DFT results

Formula	Space group	System	Method	Result	observed
MoTe2	P21/m	In substituting for Mo (site 1 of 2), 12.5% In	PBE+D3(BJ)	lattice parameter a 6.380 Å; unit-cell parameter b 3.525 Å; lattice parameter c 13.31 Å; doped-site bond distance d_avg, averaged over the 8 nearest neighbours 2.973 Å; atomic volume change ΔΩ/Ω0 2.480 %	-
PdSn	Pnma, #62	-	DFT-PBE	lattice parameter a 6.219 Å; unit-cell parameter b 3.993 Å; lattice parameter c 6.432 Å; theoretical density 9.362 g/cm³; nearest-neighbor distance averaged over all atoms 2.698 Å; separation of the closest pair of atoms 2.698 Å	a = 6.13, b = 3.87, c = 6.32 Å (diffraction, on the paper's own axes)
Ru2Cl3Br3	Amm2, #38	S atom occupying a Br lattice site (S_Br) (site 1 of 2), dopant: S, 16.7%	rVV10	lattice parameter a 5.806 Å; unit-cell parameter b 10.71 Å; lattice parameter c 6.219 Å; doped-site bond distance d_avg, averaged over the 2 nearest neighbours 2.225 Å; atomic volume change ΔΩ/Ω0 -1.821 %	-
Heusler ScCu2In	Fm-3m, #225	Cd atom occupying an In lattice site (Cd_In), substitution level 1/8	DFT-r2SCAN	lattice parameter a 6.367 Å; doped-site bond distance d_avg, averaged over the 8 nearest neighbours 2.750 Å; atomic volume change ΔΩ/Ω0 -0.097 %	-
hcp elemental gadolinium	P6_3/mmc, #194	-	DFT-PBEsol	lattice parameter a 3.562 Å; lattice parameter c 5.701 Å; theoretical density 8.335 g/cm³; nearest-neighbor distance averaged over all atoms 3.515 Å; separation of the closest pair of atoms 3.515 Å	a = 3.634, c = 5.781 Å (α, hP2, 298 K), density 7.9 g/cm³ (hcp)
Ti6GaAlC2	P4/mmm	Mg substituting for Ti (site 3 of 3), 4.17% Mg	DFT-PBEsol	lattice parameter a 4.136 Å; lattice parameter c 8.279 Å; doped-site bond distance d_avg, averaged over the 2 nearest neighbours 2.070 Å; atomic volume change ΔΩ/Ω0 0.373 %	-
GaAl2N3	P6_3mc, #186	Si atom occupying a Ga lattice site (Si_Ga), dopant: Si, 12.5%	DFT-PBEsol	lattice parameter a 3.136 Å; lattice parameter c 15.16 Å; doped-site bond distance d_avg, averaged over the 4 nearest neighbours 1.777 Å; atomic volume change ΔΩ/Ω0 -0.050 %	-
B33 ZrNi	-	-	DFT-PBE	lattice parameter a 3.298 Å; unit-cell parameter b 10.00 Å; lattice parameter c 4.075 Å; theoretical density 7.411 g/cm³; nearest-neighbor distance averaged over all atoms 2.655 Å; separation of the closest pair of atoms 2.630 Å	a = 3.262, b = 9.972, c = 4.103 Å (orthorhombic Cmcm, 300 K, powder XRD, on the paper's own axes)
ZrS	-	(110) film, about 8 Å thick	DFT-PBE	lattice parameter a 5.101 Å; unit-cell parameter b 5.542 Å; nearest-neighbor distance averaged over all atoms 2.526 Å; height difference Δz between the highest and lowest atoms 5.554 Å	-
WMoS2Te2	P-6m2	-	rVV10	lattice parameter a 3.386 Å; lattice parameter c 13.43 Å	-
InScO3	R3c, #161	-	DFT-PBE	lattice parameter a 5.467 Å; lattice parameter c 14.64 Å; theoretical density 5.464 g/cm³; nearest-neighbor distance averaged over all atoms 2.095 Å; mean Sc–neighbor distance (6 nearest neighbors) 2.152 Å	-
CdHgI4	P-4m2, #115	-	PBE+D3(BJ)	lattice parameter a 4.416 Å; lattice parameter c 12.43 Å	-